First-principles data

Within BEEF-vdW, Pb4S3SeTe4 (P3m1) (remark: doubtful: it relaxed to a cell whose proportions differ from the given one's by over 8%) is found to have a calculated bandgap of 0.00 eV.
Within DFT-r2SCAN, Zr3Ta3SiAs2 (P-62m) is found to have a heat of formation of -0.77 eV atom⁻¹.
InNSr (P4/nmm) was studied in DFT (LDA), where its C33 equals 175.3 GPa, its C44 equals 48.13 GPa, its ν_VRH equals 0.233, its longitudinal sound velocity vl (polycrystalline) equals 4.746 km/s, its transverse sound velocity vt of the polycrystalline aggregate equals 2.801 km/s and its θD^el equals 342.5 K.
Within DFT-r2SCAN, ordered Hf0.5Zr0.5As0.5P0.5 (R3m) is found to have a length of lattice vector a of 3.704 Å, a c-axis length of 19.30 Å, a crystal density of 8.157 g/cm3 and a nearest-neighbor distance averaged over all atoms of 2.619 Å.
Within SevenNet-l3i5 (machine-learned potential), BiVZr (I4/mmm) (on the lattice of ZrVSb) is found to have a lowest optical phonon frequency at Γ (imaginary shown as negative) of 81.87 cm-1.
Within DFT-r2SCAN, orthorhombic lanthanum indate is found to have a heat of formation of -2.80 eV atom⁻¹.
BeCdZn2S4 (R3m) (+3% biaxial strain in the (0001) plane, other dimensions held) was studied in DFT-PBEsol, where its calculated bandgap equals 1.67 eV.
Measurements on AuLaSb (P63/mmc) find a volume of 26.13 Å³/atom (295 K, diffraction). Within DFT-PBEsol, AuLaSb (P63mc) is found to have a V/N of 26.2 Å^3/atom.
ScZrInGa (P4mm) was studied in DFT-r2SCAN, where its density of states N(E) averaged over approximately EF ± 0.2 eV equals 0.898 states/eV per atom, its orientationally averaged unscreened plasma frequency equals 3.950 eV, its bare in-plane plasma frequency ωp,ab equals 4.420 eV, its unscreened plasma frequency along c equals 2.781 eV, its ρ0λ averaged over transport directions equals 13.58 10⁻¹⁶ Ω m² and its basal-plane ρλ equals 11.01 10⁻¹⁶ Ω m².
Within DFT-HSE06, ordered Cd0.25Hg0.5Zn0.25Te (I-4) is found to have a heat of formation of -0.44 eV atom⁻¹.
Within DFT-PBEsol, CHfTi (Fmmm) (on the lattice of HfMoC) is found to have an electron-phonon coupling parameter of 0.698 and an electron mean free path (EMFP) at 300 K of 2.772 nm.
Within PET-OMat-S (machine-learned potential), As2B3GaPSb (Cm) (remark: without LO-TO splitting) is found to have a highest-frequency Γ mode without LO–TO splitting of 639 cm-1.
Within DFT-r2SCAN, ordered Pt3Si0.5Ge1.5 (C2/m) is found to have a lowest optical phonon frequency at Γ (imaginary shown as negative) of 44.53 cm-1.
Within r²SCAN+D3(BJ)-ATM, lanthanum diselenide (Immm) is found to have a V/N of 29.3 Å^3/atom.
FeW3 (Cmmm) was studied in DFT-HSE06, where its calculated bandgap equals 0.00 eV.
V3W2 (R-3m) was studied in DFT-HSE06 (remark: without LO-TO splitting), where its highest-frequency Γ mode without LO–TO splitting equals 296 cm-1.
Within PET-OMat-S (machine-learned potential), Au2Cu2La (I4/mmm) (remark: without LO-TO splitting) is found to have a highest-frequency Γ mode without LO–TO splitting of 161 cm-1.
Within rVV10, NbPd2 (C2/m) is found to have a calculated bandgap of 0.00 eV.
In3VZr2 (R-3m) (on the lattice of Zr2VAl3) was studied in PBEsol+SOC, where its net magnetic moment μ equals 0.13 Bohr magnetons per atom.
CsMg4P3 (P4/mmm) was studied in MACE-MPA-0 (machine-learned potential), where its bulk elastic modulus equals 27 GPa.
CGaTa2 MAX phase (+1.2% uniaxial strain along [1-100]) was studied in DFT-PBEsol, where its lowest optical phonon frequency at Γ (imaginary shown as negative) equals 63.29 cm-1.
Within optB88-vdW, AuLu2O2 (I4/mmm) is found to have a V/N of 16.8 Å^3/atom.
VPd2 (Immm) (-0.8% uniaxial strain along [001]) was studied in HSE12s, where its calculated bandgap equals 0.00 eV.
Ge2STe (R-3m) was studied in DFT-r2SCAN, where its crystal density equals 5.506 g/cm3, its nearest-neighbor distance averaged over all atoms equals 2.821 Å, its length of lattice vector a equals 4.032 Å, its c-axis length equals 39.20 Å and its mean distance between the germanium site and the 6 closest atoms equals 2.847 Å.